Formula; Symmetry; System; expt.; Theory; Remark; Result
Cd2HfTiO6; R3; -; -; DFT-HSE06; -; calculated band gap 4.65 eV
HfPtS₄; P1; at 6 GPa; -; HSE06+D3(BJ); -; calculated smallest direct gap 1.213 eV
ScAl2CNO; R-3m; -; -; DFT-PBEsol; -; volume 11.1 Å³/atom
Ir2AgRu4; Imm2; on the lattice of Ni2AgRu4; -; DFT-r2SCAN; -; density of states within about 0.2 eV of the Fermi level 0.851 states/eV per atom
Sc₅Sb₄Se; I4/m; -; -; SOGGA; doubtful: it includes the strain energy of another functional's geometry; formation energy -1.09 eV/atom
MnCr2SiSe6; R3; -2% biaxial strain in the (0001) plane; -; DFT-HSE06; -; "lattice constant a 6.281 Å; lattice constant c 17.59 Å; density 5.478 g/cm³; mean distance to the nearest neighbour 2.470 Å; shortest distance from Mn to its first shell of neighbours 2.568 Å; longest distance from Mn to its first shell of neighbours 2.716 Å"
epsilon-bismuth(III) oxide; -; -; volume = 17.62 Å³/atom (293 K, diffraction); DFT-r2SCAN; -; volume 18.1 Å³/atom
Ag₂CdSiSSe₃; Cm; -; -; DFT-PBEsol; -; calculated band gap 0.42 eV
Li₂InGaSSe₃; P1; -; -; DFT-r2SCAN; -; hole mass (harmonic mean over directions) 0.562 m_e
La₂Ni₄InSi₃; P-4m2; -; -; DFT-HSE06; -; calculated band gap 0.00 eV
TiCr₂Co₉; P4/mmm; -; -; DFT-r2SCAN; -; "elastic constant C33 425.4 GPa; elastic constant C44 206.2 GPa; Poisson's ratio (Hill average) 0.247; longitudinal speed of sound in a polycrystal 7.403 km/s; transverse speed of sound in a polycrystal 4.293 km/s; elastic Debye temperature 648.1 K"
Mn₈Co₁₀NiPd; I4/mmm; +2.4% biaxial strain in the (001) plane; -; DFT-PBEsol; -; volume 11.4 Å³/atom
CuGa₂SbSe₂; I-4m2; -; -; PET-MAD-S 1.6 (machine-learned potential); -; formation energy -0.41 eV/atom
KRuO₃; P2₁/m; -; -; TPSS; -; magnetic moment 0.20 μB/atom
Mn₂Pb₃Se₃Te₂; R-3m; -; -; DFT-r2SCAN; -; largest spin moment on one atom 4.508 μB
Mn₂Rh₃Sb; P-3m1; +1.5% biaxial strain in the (0001) plane; -; mBEEF; -; "density of states within about 0.2 eV of the Fermi level 0.294 states/eV per atom; spin polarisation near the Fermi level 74.45 %; largest spin moment on one atom 4.067 μB"